Q: What does DFT (r2SCAN) give for Pr5Ir2O12 (C2/m)?
A: The shear modulus μ is 61 GPa and the Young's modulus is 160 GPa.

Task: estimate the DFT (r2SCAN) result for the Sc-Pd-Tl compound Sc2Pd2Tl (Cmmm, No. 65).
Answer: shear modulus μ 29 GPa and Young's modulus 79 GPa

In experiments on Pt (Fm-3m), the shear modulus is 61 GPa (fcc) and the Young's modulus is 171 GPa (298 K, commercially pure).
Q: What does r2SCAN+rVV10 give for Pt (Fm-3m, No. 225)?
A: The shear modulus μ is 55 GPa and the Young's modulus is 155 GPa.

Q: What does DFT (r2SCAN) give for Th2C2As (C2/c)?
A: The shear modulus μ is 53 GPa and the Young's modulus is 137 GPa.

Task: estimate the DFT (r2SCAN) result for Ca2ZnGe2O7 (P-421m).
Answer: shear modulus μ 18 GPa and Young's modulus 51 GPa

Q: What does DFT (r2SCAN) give for hafnium aluminum carbide (HfAl4C4) (P-3m1, No. 164)?
A: The shear modulus μ is 134 GPa and the Young's modulus is 324 GPa.

Q: What does DFT (r2SCAN) give for the Nd-Cd compound NdCd6 (P4/mmm, No. 123)?
A: The shear modulus μ is 24 GPa and the Young's modulus is 64 GPa.

Task: estimate the DFT (r2SCAN) result for barium gold antimonide (BaAuSb) (P6_3/mmc, No. 194).
Answer: shear modulus μ 29 GPa and Young's modulus 74 GPa

Task: estimate the DFT (r2SCAN) result for silver vanadium oxide (AgV2O6) (P-1, No. 2).
Answer: shear modulus μ 46 GPa and Young's modulus 119 GPa

Task: estimate the DFT (r2SCAN) result for strontium rhodium silicide (SrRh6Si4) (P-6m2, No. 187).
Answer: shear modulus μ 93 GPa and Young's modulus 241 GPa

Q: What does DFT (r2SCAN) give for samarium indium telluride (Sm2InTe) (P4/mmm, No. 123)?
A: The shear modulus μ is 25 GPa and the Young's modulus is 66 GPa.

Q: What does DFT (r2SCAN) give for Sc3PdGa3 (C2/m)?
A: The shear modulus μ is 47 GPa and the Young's modulus is 120 GPa.

Measurements on Ti2AlC (P63/mmc) find a shear modulus of 118 GPa (polycrystal, ultrasonic speeds of sound) and a Young's modulus of 278 GPa (MAX phase, hexagonal).
Task: estimate the DFT-PBEsol result for Ti2AlC MAX phase.
Answer: shear modulus μ 120 GPa and Young's modulus 282 GPa

Task: estimate the DFT (r2SCAN) result for gamma′-Ni3Ga.
Answer: shear modulus μ 91 GPa and Young's modulus 237 GPa

Q: What does r2SCAN+rVV10 give for the Y-Pd-Ag compound YPdAg (Pnma, No. 62)?
A: The shear modulus μ is 30 GPa and the Young's modulus is 82 GPa.

Task: estimate the r2SCAN+rVV10 result for CdGa4Sb4Se (Imm2, No. 44).
Answer: shear modulus μ 30 GPa and Young's modulus 75 GPa

Task: estimate the DFT (r2SCAN) result for magnesium zinc telluride (MgZn2Te3) (Cmc2_1, No. 36).
Answer: shear modulus μ 20 GPa and Young's modulus 51 GPa

Q: What does r2SCAN+U give for monoclinic WO3 (P2_1/c, No. 14)?
A: The shear modulus μ is 48 GPa and the Young's modulus is 104 GPa.

Task: estimate the r2SCAN+rVV10 result for half-Heusler ScPtSb (F-43m).
Answer: shear modulus μ 62 GPa and Young's modulus 159 GPa

Q: What does DFT (r2SCAN) give for MgGa2SiN4 (Pmn21)?
A: The shear modulus μ is 113 GPa and the Young's modulus is 283 GPa.

Q: What does DFT (r2SCAN) give for Ba2MgTe3 (Pnma)?
A: The shear modulus μ is 17 GPa and the Young's modulus is 44 GPa.

Task: estimate the DFT-PBEsol result for LaAuCd (P-62m).
Answer: shear modulus μ 24 GPa and Young's modulus 65 GPa

Task: estimate the DFT (r2SCAN) result for the Co-Ru compound CoRu3 (Cmmm, No. 65).
Answer: shear modulus μ 177 GPa and Young's modulus 437 GPa

Task: estimate the DFT (r2SCAN) result for the Li-In-Sn compound Li6In3Sn (P2_1/m, No. 11).
Answer: shear modulus μ 23 GPa and Young's modulus 56 GPa

Q: What does DFT (r2SCAN) give for the Ba-Rh-Zn compound Ba3RhZn2 (Cmcm, No. 63)?
A: The shear modulus μ is 10 GPa and the Young's modulus is 25 GPa.

Q: What does DFT (r2SCAN) give for Fe2Si3 (P-3m1)?
A: The shear modulus μ is 118 GPa and the Young's modulus is 302 GPa.

Q: What does DFT (r2SCAN) give for NaC10NF14 (P-1, No. 2)?
A: The shear modulus μ is 4 GPa and the Young's modulus is 9 GPa.

In experiments on Be2SiO4 (R-3), the shear modulus is 98.9 GPa (phenacite, single crystal, 298 K, isotropic average).
Q: What does DFT (r2SCAN) give for Be2SiO4 (R-3, No. 148)?
A: The shear modulus μ is 104 GPa and the Young's modulus is 264 GPa.

Task: estimate the DFT (r2SCAN) result for SrHfTeO6 (P312, No. 149).
Answer: shear modulus μ 46 GPa and Young's modulus 119 GPa

Q: What does DFT (r2SCAN) give for the Cs-Ga compound CsGa7 (R-3m, No. 166)?
A: The shear modulus μ is 25 GPa and the Young's modulus is 64 GPa.

Task: estimate the DFT (r2SCAN) result for Cu2MgSiSeS3 (Cm, No. 8).
Answer: shear modulus μ 31 GPa and Young's modulus 81 GPa

Task: estimate the DFT (r2SCAN) result for samarium magnesium manganese silicide (Sm3MgMn4Si4) (P4mm, No. 99).
Answer: shear modulus μ 49 GPa and Young's modulus 120 GPa